Calculated properties

| Compound | Space group | Theory | Atomic volume [A^3/atom] | measured |
|---|---|---|---|---|
| Sr9Ag2Zn4O14 | C2/m | HSE06 | 15.7 | - |
| Sc2Ni2Pb | Cmmm | r²SCAN | 17.9 | - |
| Cd5TeS4 | P3m1, #156 | r²SCAN+rVV10 | 26.8 | - |
| Cu3Ga3SiSe8 | P-4, #81 | r²SCAN | 22.4 | - |
| orthorhombic perovskite CaVO3 | - | r²SCAN | 10.7 | - |
| CoPO4 | Cc | r²SCAN+U+rVV10 | 14.8 | - |
| K3FeO3 | C2/m, #12 | r²SCAN+U | 17.9 | volume 18.04 Å³/atom (diffraction) |
| L21 Pd2TiAl | - | r²SCAN | 15.0 | - |
| CsLi2Sb | Fm-3m | r²SCAN+rVV10 | 27.9 | - |
| Cs2K5O2Br3 | I4/mmm, #139 | r²SCAN+rVV10 | 31.4 | - |
| Cd3MnTe4 | Pmm2 | r²SCAN | 34.4 | - |
| Sc2Mn3Ir | C2/m | r²SCAN | 16.3 | - |
| TiCuSiAs | P4/nmm, #129 | optB86b-vdW | 14.5 | - |
| Ni3Cu | I4/mmm, #139 | r²SCAN | 10.7 | - |
| YbSn | P4/mmm, #123 | r²SCAN+rVV10 | 25.9 | volume 27.06 Å³/atom (diffraction) |
| YNiSi3 | Cmmm | r²SCAN | 16.2 | YNiSi3 (Amm2): volume 16.59 Å³/atom (diffraction) |